Simulation summary

[r2SCAN+D4] Mn3Sn in P63/mmc (remark: in the listed cell's axes, as a mean over any domains of the calculated Cmcm structure): elastic modulus C11 = 128 GPa, elastic modulus C12 = 41.5 GPa, elastic modulus C13 = 42.0 GPa, elastic modulus C33 = 151 GPa, elastic modulus C44 = 38.7 GPa, elastic modulus C66 = 43.4 GPa [lab value: C13 18.1 GPa (hexagonal kagome, antiferromagnetic, single crystal, 300 K, resonant ultrasound spectroscopy), C33 165.3 GPa (hexagonal kagome, antiferromagnetic, single crystal, 300 K, resonant ultrasound spectroscopy), C44 52 GPa (hexagonal kagome, antiferromagnetic, single crystal, 300 K, resonant ultrasound spectroscopy), C66 50.8 GPa (hexagonal kagome, antiferromagnetic, single crystal, 300 K, resonant ultrasound spectroscopy)]
[LDA] LaTe3 in Cmcm: a-axis length = 4.332 angstrom, unit-cell parameter b = 25.921 angstrom, cell parameter along the c axis = 4.342 angstrom [lab value: a = 4.392, b = 26.245, c = 4.417 Å (powder XRD, on the paper's own axes)]
[PBE+U] spinel MnCr2S4 in Fd-3m: total magnetic moment per atom = 1.57 Bohr magnetons per atom [lab value: saturation moment per atom 0.1757 μB (single crystal, 1.8 K, SQUID magnetometry)]
[HISS] NaIn(TeO3)2 in Pbca, with r2SCAN cell and atomic positions: calculated energy band gap = 4.96 eV